We ran HSE06 on SnSi3 (P-3m1) (at 6 GPa) and found that its computed minimum direct band gap is 0.774 eV.
When zinc-blende SiGe (F-43m) (ε_[001] = +3.6%, uniaxial) is calculated with HSE06, the computed minimum direct band gap is 2.146 eV, the strain energy Es is 10.64 meV/atom and the uniaxial stress (+ tensile, − compressive) is 4.521 GPa.
We ran HSE06+D3(BJ) on trigonal Ti2SnS5Se (P3m1) (same cell size and shape as Hf2SnS5Se) and found that its computed minimum direct band gap is 0.823 eV.
When orthorhombic TeO2 (tellurium dioxide) (Fdd2) (at p = 10 GPa) is calculated with Hartree-Fock, the computed minimum direct band gap is 12.82 eV. Experiment gives TeO2 (alpha-TeO2 (paratellurite), P41212) at ambient pressure a smallest direct gap of 3.79 eV (powder, diffuse reflectance spectroscopy).
We ran GW (G₀W₀@r²SCAN) on orthorhombic Sc2Se2Te (Immm) and found that its computed minimum direct band gap is 2.464 eV.
We ran HSE06 on CaO2 (Immm) (at 10 GPa) and found that its computed minimum direct band gap is 4.718 eV.
When Zn2Al2O5 (Ima2) is calculated with r2SCAN, the computed minimum direct band gap is 2.903 eV.
When orthorhombic YSc2InN4 (Pmmm) (under biaxial strain of +1.5% in the (010) plane) is calculated with HSE06, the computed minimum direct band gap is 1.753 eV.